Crystal & Symmetry & Case & Theory & Atomic volume [Å³ per atom] & measured \\
\hline
Pd3CuSn4 & P-3m1 & - & PBE & 20 & - \\
MoN & P6$_{3}$/mmc & under biaxial strain of -1.6% in the (0001) plane & PBE & 10 & unstrained MoN (P63mc): volume = 10.01 Å³/atom (diffraction) \\
BAlP$_{2}$ & P3m1 & - & PBE & 16 & - \\
rock-salt HfN & Fm-3m & - & r²SCAN & 12 & volume = 11.53 Å³/atom (diffraction) \\
Ba$_{2}$Ru$_{2}$N$_{3}$F$_{3}$ & Fmm2 & - & PBE & 20 & - \\
rock salt InP & - & - & GFN1-xTB (tight binding) & 20 & InP (F-43m): volume = 25.03 Å³/atom (diffraction) \\
MgCd$_{2}$O$_{3}$ & Cmc2$_{1}$ & - & PBEsol & 14 & - \\
Sr2FeWO6 & Fm-3m & - & r²SCAN & 12 & Sr2FeWO6 (P21/c): volume = 12.57 Å³/atom (diffraction) \\
HfZrO$_{4}$ & Pmmn & under biaxial strain of -0.75% in the (001) plane & PET-OMAD-S (machine-learned potential) & 11 & - \\
Ga$_{2}$B$_{3}$N$_{3}$As$_{2}$ & Cm & pressurized to 4 GPa & MACE-MPA-0 (machine-learned potential) & 11 & - \\
Cd$_{3}$ZnSSe$_{3}$ & Pm & under biaxial strain of +2.4% in the (001) plane & PBE & 28 & - \\
SnGeO$_{4}$ & Pmn2$_{1}$ & under biaxial strain of +1% in the (010) plane & vdW-DF-cx & 11 & - \\